Task: estimate the DFT-PBE result for CdIn4As4Se in R3m.
Answer: V/N 29.7 Å³/atom

Q: What does PBE+SOC give for Ga2PAs in R-3m (on the lattice of Al2PAs)?
A: The density of states N(E) averaged over approximately E_F ± 0.2 eV is 0.442 states/eV per atom and the mean Fermi velocity ⟨v_F⟩ is 8.256 10⁵ m/s.

Q: What does DFT-PBEsol give for ordered Hf0.25Zr0.75S2 in P-4m2 (remark: without LO-TO splitting)?
A: The top zone-centre optical mode is 372 1/cm.

Task: estimate the MACE-MPA-0 (machine-learned potential) result for ordered GeHf0.5Ti0.5O3 in P4/mmm.
Answer: V/N 12.9 Å³/atom

Task: estimate the DFT-PBE result for Zr9V4Co in P63/mmc.
Answer: largest local magnetic moment (spin contribution) 0.000 μ_B

Task: estimate the LAK result for ordered In0.25Ga0.25Sc0.5N in R3m ((0001) biaxial strain, ε = +1.5%).
Answer: computed band-gap energy 1.78 eV

Q: What does MACE-MPA-0 (machine-learned potential) give for Pt2AgNiSi4 in Pm?
A: The formation energy is -0.37 eV atom⁻¹.

Task: estimate the DFT-PBEsol result for Mo4MnFeB4 in P4/m.
Answer: a 5.723 angstrom, cell parameter along the c axis 3.140 angstrom, density 8.684 g/cm³ and mean nearest-neighbor separation 2.121 angstrom

Task: estimate the PBE+D3(BJ) result for MoReSe4 in P-6m2 (at 1.5 GPa).
Answer: a 3.232 angstrom, cell parameter along the c axis 12.47 angstrom, density 8.801 g/cm³, mean nearest-neighbor separation 2.520 angstrom, minimum distance from Se to its nearest neighbors 2.517 angstrom and maximum first-shell bond length around selenium 2.523 angstrom

Q: What does DFT-PBE give for NaC8 in Fddd (remark: doubtful)?
A: The density of states N(E) averaged over approximately E_F ± 0.4 eV is 0.187 states/eV per atom.

Task: estimate the mBJ result for YSc2InN4 in P4mm.
Answer: computed band-gap energy 1.40 eV

Experimentally, Ge2SSe (alloy, Pnma) has a band gap of 1.28 eV (optical absorption).
Q: What does rev-vdW-DF2 give for Ge2SSe in P21/c?
A: The computed band-gap energy is 0.87 eV.